First-principles data

PET-OMAD-S+D3(BJ) (machine-learned potential) predicts that Ga2TeSe (space group R3m) (remark: without LO-TO splitting) has a highest optical phonon frequency at Γ of 294 1/cm.
r²SCAN+rVV10 gives trigonal Ag2PbPI (space group #156) a volume of 26.3 Å³/atom.
PBE predicts that tetragonal WGeO4 (space group #123) has a formation energy per atom of -1.40 eV/atom.
LDA predicts that rhombohedral Fe3Co4 (space group #166) has an a of 2.383 Å, a unit-cell parameter c of 40.94 Å, a crystallographic density Dx of 9.981 g/cm3 and a mean nearest-neighbour (NN) spacing of 2.372 Å.
PBEsol gives Pd3Pt3GeSi2 (space group P-6) a volume of 14.5 Å³/atom.
PBEsol gives tetragonal SrMg4Si3 (space group #123) a DOS within ~0.2 eV of EF of 0.207 states/eV per atom.
MACE-MPA-0 (machine-learned potential) gives monoclinic Co2PtNi (space group #12) (+1.2% (001) biaxial strain) an energy relative to the unstrained structure of 3.456 meV per atom and an average in-plane stress (σxx + σyy)/2 (tensile > 0) of 3.638 GPa.
PBEsol gives GaP (space group P63mc) (on the lattice of GaAs) a C33 of 125.8 GPa, a C44 of 39.06 GPa, a ν (Hill average) of 0.132, an isotropic aggregate VP of 5.394 km/s, an aggregate shear-wave velocity VS of 3.511 km/s and a ΘD (elastic) of 405.1 K. Experimentally, unstrained GaP (F-43m) has a Poisson's ratio of 0.31 (single crystal), a longitudinal speed of sound of 6.32 km/s (298 K) and a transverse speed of sound of 3.75 km/s. Experimentally, unstrained GaP (zincblende, F-43m) has a Debye temperature of 450 K.
r2SCAN gives monoclinic Li2Fe2TeO6 (space group #12) a max. atomic spin moment ms of 3.680 Bohr magnetons.
PBE gives SiTa (space group I-4m2) a volume of 16.9 Å³/atom.
Stillinger-Weber (force field) gives rhombohedral ordered ZnSe0.5Te0.5 (space group #160) a volume of 25.6 Å³/atom.
EAM (force field) predicts that hexagonal close-packed titanium has a volume of 17.9 Å³/atom. In the lab, it shows a volume of 17.66 Å³/atom (diffraction).
PET-OMat-S (machine-learned potential) gives monoclinic Ru2CoNiSi8 (space group #8) a softest optical mode frequency at q = 0 (negative if unstable) of 101.2 1/cm.
rev-vdW-DF2 predicts that tetragonal ZnPb2O3 (space group #129) has a formation energy per atom of -1.22 eV/atom.
PET-MAD-S 1.6 (machine-learned potential) gives monoclinic ScGaAl2N4 (space group #6) a volume of 11.6 Å³/atom.
PBEsol predicts that cubic ordered Sn0.75Si0.25C (space group #215) has a volume of 14.3 Å³/atom.
PW91 predicts that tetragonal RbAgO (space group #139) (remark: doubtful: it includes the strain energy of another functional's geometry) has a formation energy per atom of -0.81 eV/atom.
PBEsol gives monoclinic RuRhAl2 (space group #10) (P2/m-ordered) a formation energy per atom of -0.89 eV/atom.
r2SCAN predicts that NiZnSn2 (space group P-3m1) has a C13 of 49.66 GPa, a C33 of 155.9 GPa, a C44 of 44.23 GPa, a ν (Hill average) of 0.298, an isotropic aggregate VP of 4.181 km/s and an aggregate shear-wave velocity VS of 2.244 km/s.
LDA predicts that cubic HfZr2Al (space group #225) has a DOS within ~0.2 eV of EF of 1.400 states/eV per atom and a ⟨vF⟩ of 2.535 10⁵ m/s.
RPBE gives orthorhombic copper(I) telluride (Cu2Te) (space group #44) a volume of 22.9 Å³/atom.
PBE predicts that hexagonal LiCuH2 (space group #194) has a volume of 7.4 Å³/atom.
PBE gives fluorite-type tin dioxide a DOS within ~0.2 eV of EF of 0.028 states/eV per atom.
WC predicts that tetragonal lead hafnate (PbHfO3) (space group #99) has a volume of 14.2 Å³/atom. In the lab, PbHfO3 (Pbam) shows a volume of 14.12 Å³/atom (diffraction).
optB86b-vdW gives WReS2Te2 (space group P3m1) a DOS(EF) of 0.563 states/eV per atom.
GW (G0W0 from PBE) gives hexagonal ordered Si0.5Ge0.5 (space group #187) (+1.6% (0001) biaxial strain) a computed lowest direct band-gap energy E_dir of 0.797 eV.
GW (G0W0 from PBE) gives cubic perovskite BTO (shear strain of +3.38% between the [001] and [110] directions) a computed lowest direct band-gap energy E_dir of 2.930 eV. In experiments on unstrained BaTiO3 (Pm-3m), the band gap is 3.41 eV (thermal gap from high-temperature equilibrium conductivity (above 600 C), conductivity minimum vs PO2).
PET-OMat-S (machine-learned potential) gives Chevrel-phase LiMo6Se8 (+1% uniaxial strain parallel to [1-100]) a volume of 21.1 Å³/atom.
MACE-MPA-0 (machine-learned potential) gives monoclinic Pt2PdNiSi4 (space group #6) a formation energy per atom of -0.61 eV/atom.
PET-OMat-S (machine-learned potential) predicts that orthorhombic Nb3AsP2 (space group #44) (-1% uniaxial strain parallel to [100]) has a volume of 16.7 Å³/atom.
PBEsol predicts that cubic nickel (Ni) (space group #225) has an a of 3.461 Å, a crystallographic density Dx of 9.402 g/cm3, a mean nearest-neighbour (NN) spacing of 2.447 Å, a minimum first-shell coordination distance d_min of Ni of 2.447 Å and a distance from Ni to its farthest first-shell neighbor of 2.447 Å. Experiment gives it a = 3.514 Å (ccp) and a density of 8.8 g/cm³.
LDA gives tetragonal Pb2Sn2Se3S (space group #139) a volume of 25.9 Å³/atom.